NaScV3O5 (space group P2/m, #10) was studied in r2SCAN+U, where its calculated electronic band gap equals 1.45 eV. KAuTe (space group P-6m2, #187) was studied in r2SCAN meta-GGA, where its volume equals 31.6 Å3/atom. Experiment gives KAuTe (P63/mmc) a volume of 30.36 Å³/atom (diffraction). AgSO4 (space group Ibam, #72) was studied in r2SCAN meta-GGA, where its volume equals 13.7 Å3/atom. Within the free ion's multiplets, YbAu (space group Pnma) is found to have a 300 K effective moment of the f-block ion in the free-ion limit of 0.00 Bohr magnetons. B1 PbTe was studied in r2SCAN+rVV10, where its volume equals 34.2 Å3/atom. Experiment gives it a volume of 33.61 Å³/atom (298 K, diffraction). Within DFT (PBE), Na5SiAs3 (space group C2/m, #12) (no spin) is found to have a theoretical density of 2.67 g cm⁻³ and an E_coh per atom of 2.49 eV/atom. Within r2SCAN meta-GGA, EuIr2B (space group Fd-3m, #227) is found to have a net magnetic moment μ of 1.57 μ_B/atom. Y4NiPbSb3 (space group Immm, #71) was studied in r2SCAN meta-GGA, where its ΔH_f equals -1.07 eV/atom. Within r2SCAN+U, Li2Lu2FeO5 (space group Cm, #8) is found to have a theoretical density of 7.42 g cm⁻³ and a formation energy ΔE_cp relative to the most competing phases of 52 meV per atom. CaPtIn2 (space group Cmcm, #63) was studied in r2SCAN meta-GGA, where its ΔH_f equals -0.82 eV/atom. CuVSe2 (space group I-42d, #122) was studied in r2SCAN meta-GGA, where its max. atomic moment equals 1.89 Bohr magnetons, its saturation magnetisation μ_0M_s equals 0.27 T and its energy of the lowest non-ferromagnetic order relative to the ferromagnetic state equals 37 meV per magnetic atom. CdZn2CrTe4 (space group I222) was studied in r2SCAN+rVV10, where its volume equals 29.9 Å3/atom.